Computed values

Q: What does GGA-PBEsol give for NaLiPbGeS4 (I-4)?
A: The volume is 21.5 Å³ per atom.

Q: What does HSE03 give for Cd8Al (I4/mmm)?
A: The volume is 21.9 Å³ per atom.

Q: What does r²SCAN give for tetragonal indium arsenide (InAs) (I4/m)?
A: The volume is 23.6 Å³ per atom.
As measured, InAs (F-43m) has a volume of 27.79 Å³/atom (diffraction).

Q: What does GGA-PBEsol give for orthorhombic PbZn<sub>4</sub>Te<sub>5</sub> (Imm2)?
A: The volume is 30.8 Å³ per atom.

Q: What does HSE give for hexagonal LaZn<sub>2</sub>Ga<sub>3</sub> (P6/mmm)?
A: The volume is 19.4 Å³ per atom.

Q: What does GGA-PBEsol give for trigonal TiSi<sub>2</sub>C<sub>3</sub> (P3m1) (pressure: 15 GPa)?
A: The volume is 10.4 Å³ per atom.

Q: What does PET-OMat-S (machine-learned potential) give for monoclinic Pb<sub>3</sub>SnSe<sub>3</sub>S (Cm)?
A: The volume is 28.8 Å³ per atom.

Q: What does LDA give for zinc-blende CdS (F-43m)?
A: The volume is 24.4 Å³ per atom.
Measurements on it find a volume of 24.81 Å³/atom (diffraction).

Q: What does GGA-PBEsol give for hexagonal Ti<sub>6</sub>Ge<sub>2</sub>Si (P-62m)?
A: The volume is 15.7 Å³ per atom.

Task: estimate the r²SCAN+SOC result for tetragonal BaCu<sub>2</sub>AlS<sub>4</sub> (I-42m).
Answer: volume 21.0 Å³ per atom

Q: What does HSE give for V4SiC2S (P-6m2)?
A: The volume is 10.9 Å³ per atom.

Q: What does r²SCAN give for tetragonal TaGe (I4<sub>1</sub>md)?
A: The volume is 17.8 Å³ per atom.